First-principles data

Formula & Space group & Case & Functional & Remark & Result & measured \\
\hline
Sc$_{2}$SeTe$_{2}$ & R3m & - & MACE-MPA-0+D3(BJ) (machine-learned potential) & - & single-crystal elastic constant C44 12.97 GPa; polycrystalline Poisson's ratio ν (Hill average) 0.191 & - \\
cubic Rb$_{2}$AgSbCl$_{6}$ & - & - & PBEsol & - & calculated band-gap energy 1.09 eV & - \\
ordered InTe$_{0.5}$S$_{0.5}$ & R$\bar{3}$m & - & PET-OMAD-S (machine-learned potential) & without LO-TO splitting & maximum zone-center phonon frequency (no LO-TO splitting) 144 cm^-1 & - \\
monoclinic InSe & C2/m & at 1 GPa & r²SCAN+rVV10 & without LO-TO splitting & maximum zone-center phonon frequency (no LO-TO splitting) 223 cm^-1 & InSe (gamma (layered), R3m) at ambient pressure: highest zone-centre phonon 227 cm⁻¹ (Raman) \\
AgCoSn & I4/mmm & - & PET-OMat-S (machine-learned potential) & without LO-TO splitting & maximum zone-center phonon frequency (no LO-TO splitting) 212 cm^-1 & - \\
PbSrSn$_{2}$O$_{6}$ & P4/mmm & - & WC & - & electron band mass 0.21 m_e & - \\
HfZrSnSiO8 & Pmmm & - & HSE06 & - & calculated E$_{g}$ (direct) 3.422 eV & - \\
η-Fe$_{2}$C & - & FM & PBEsol & - & cell volume per atom 9.1 Å³ per atom & - \\